DFT results

| formula | symmetry | system | method | remark | result | lab value |
|---|---|---|---|---|---|---|
| LiFeO$_{2}$ | Cmcm | - | GGA-PBEsol | doubtful | mean atomic volume 9 Å^3/atom | - |
| AuAg$_{4}$ | - | thin (001)-oriented layer, about 10 Å thick ({100} on the underlying cubic axes), with Pd for the outermost Ag | LDA (VWN) | - | computed electronic band gap 0.0 eV | - |
| Zr2Sn2S7Se | Pm | sheet, 2 layers | HSE12 | - | computed electronic band gap 1.3 eV | - |
| (11$\bar{2}$0)-oriented Au$_{2}$AgCuIn surface | R3m | 8.9 Å film | r2SCAN+SOC | - | vacuum work function 4.4 eV | - |
| Li2SrAsH | Cmcm | - | r2SCAN meta-GGA | - | mean atomic volume 17 Å^3/atom | - |
| MgCu$_{5}$ | - | thin (110)-oriented layer, about 10 Å thick ({311} on the underlying cubic axes), with Pd for the outermost Cu | GGA-PBEsol | - | mean nearest-neighbor separation 2.501 angstrom; thickness between the outermost atoms 8.906 angstrom; nearest-neighbour distance from a substitution site to the rest of the slab 2.513 angstrom | - |
| Ag$_{2}$HPO$_{4}$ | P3$_{1}$12 | Ni at the Ag position (NiAg) (5-fold site), 1 in 6 | HSE06 hybrid DFT | doubtful: it includes the strain energy of another functional's geometry | substitution energy -0.6 eV | - |
| W$_{2}$S$_{3}$Se | Cm | 2D form, 1 layer | HSE06@PBE | doubtful | ionization potential 5.9 eV | - |
| (11$\bar{2}$0)-oriented HgAs$_{2}$ surface | P$\bar{3}$m1 | 9.2 Å film | r2SCAN meta-GGA | doubtful: it includes the strain energy of another functional's geometry | surface formation energy 0.1 J/m² | - |
| TaMoS$_{3}$Se | P3m1 | Sb at the Se position (SbSe) (next to 3 Ta), 1 in 6 | r2SCAN+D3(BJ) | - | substitution energy 2.1 eV | - |
| MnAu2Zn | Fm-3m | (110) surface, 4.4 Å film | r2SCAN+rVV10 | - | vacuum work function 4.5 eV | - |
| SrIrSi | P4/nmm | - | PET-MAD-S 1.6 (machine-learned potential) | doubtful: it relaxed to a cell whose proportions differ from the given one's by over 8% | mean atomic volume 23 Å^3/atom | - |
| Ba$_{3}$MnNb$_{2}$O$_{9}$ | P$\bar{3}$m1 | - | WC | - | maximum atom-resolved spin moment 4.372 μB | ordered moment 4.91 μB (for Mn, 1.5 K, neutron powder diffraction) |
| ZrMo$_{6}$P$_{4}$ | P$\bar{6}$m2 | - | PBEsol+DMFT | - | computed electronic band gap 0.0 eV | - |
| Ru$_{3}$Pd$_{3}$Al$_{2}$Ga$_{4}$ | C2/m | - | r2SCAN meta-GGA | - | average distance between Ga and its 14 nearest neighbours 2.796 angstrom; average distance between Al and its 14 nearest neighbours 2.790 angstrom | - |
| GaAl$_{2}$P$_{2}$Sb | Cm | - | r2SCAN meta-GGA | - | heat of formation -0.5 eV per atom | - |
| La$_{2}$Rh$_{4}$NiAs$_{3}$ | C222 | Ge at the As position (GeAs) (4-fold site), 1 in 9 | AM05 | doubtful: it includes the strain energy of another functional's geometry | substitution energy 0.4 eV | - |
| (1 1 0)-oriented Ta$_{5}$WMo$_{4}$ surface | P4/mmm | 9.0 Å film | SevenNet-l3i5 (machine-learned potential) | - | surface formation energy 2.4 J/m² | - |
| NaPt$_{3}$O$_{4}$ | Pm$\bar{3}$n | N at the O position (NO), 1 in 16 | r2SCAN meta-GGA | - | substitution energy 2.5 eV | - |
| RuSeTe | P2$_{1}$3 | neutral Ru-on-Te antisite (RuTe), 24-atom cell | HSE06 hybrid DFT | - | computed largest spacing between adjacent energy levels near the Fermi level 1.173 eV; computed gap between the highest occupied and lowest unoccupied levels 1.173 eV; total spin moment per cell 2 μB; maximum atom-resolved spin moment 1.488 μB | - |
| MgZnSe$_{2}$ | I$\bar{4}$2d | - | PET-OMat-S (machine-learned potential) | - | mean atomic volume 25 Å^3/atom | - |
| Zn$_{2}$Cr$_{3}$AlSe$_{8}$ | R$\bar{3}$m | - | HSE06 hybrid DFT | - | total magnetic moment per atom 0.6 μB per atom | - |
| Mg$_{3}$Y$_{3}$Cu$_{2}$Ga | P$\bar{6}$2m | - | r2SCAN+D3(BJ)-ATM | - | computed electronic band gap 0.0 eV | - |
| Mn5BGe3 | P63/mcm | - | r2SCAN meta-GGA | - | cell length a 7.197 angstrom; unit cell dimension c 4.966 angstrom | - |